Cd2Fe3Si (R-3m), +0.8% biaxial strain in the (0001) plane by HSE → density of states N(E) averaged over approximately EF ± 0.2 eV 0.264 states/eV per atom, spin polarisation near the Fermi level -46.64 %, maximum local spin moment 3.008 Bohr magnetons, E(ε) − E(0) 1.395 meV atom⁻¹, average in-plane stress (σxx + σyy)/2 (tensile > 0) 1.805 GPa
ZrPd2Ga (Fm-3m) by GGA-PBEsol → E_f -0.7 eV atom⁻¹
Hf2CCd (R3m) by r²SCAN → ρph(300 K) in the ab plane 21.23 μΩ cm, c-axis ρe-ph at 300 K 93.12 μΩ cm, electron-phonon coupling constant λ 0.395, mean free path of electrons at 300 K 5.901 nm
TaWMo2S8 (P3m1), +1.5% (0001) biaxial strain, out-of-plane dimension fixed by r²SCAN+D3(BJ) → density of states N(E) averaged over approximately EF ± 0.4 eV 0.179 states/eV per atom, E(ε) − E(0) 7.250 meV atom⁻¹, average in-plane stress (σxx + σyy)/2 (tensile > 0) 4.188 GPa
CuPd3Ni4 (R-3m) by EAM (force field) → Debye temperature from elastic constants 312.3 K
SrMg2S3 (P-3m1), on the lattice of CaMg2S3 by HSE06+BSE → refractive index at 589 nm including excitonic effects 2.481
LaAlCN2O2 (P3m1) by r²SCAN → E_f -1.7 eV atom⁻¹
LaTeO3F (P-1), uniaxial strain ∥ [100]: +0.5% by r²SCAN → cell volume per atom 20 Å^3/atom
Lu2B2O4SeS (Cm) by GGA-PBEsol → Debye temperature from elastic constants 255.0 K
BiTeF (P6_3mc), +2% (0001) biaxial strain by r²SCAN+D3(BJ)-ATM → calculated min. direct gap 1.617 eV
Li2ClBr (P-4m2), at 1 GPa by HSE → calculated energy gap 6.4 eV
Bi4O7 (P-1), +3% biaxial strain in the (100) plane by r²SCAN+D4 → calculated energy gap 1.6 eV [observed: unstrained Bi4O7 (P-1): band gap = 1.89 eV (optical gap quoted from earlier work)]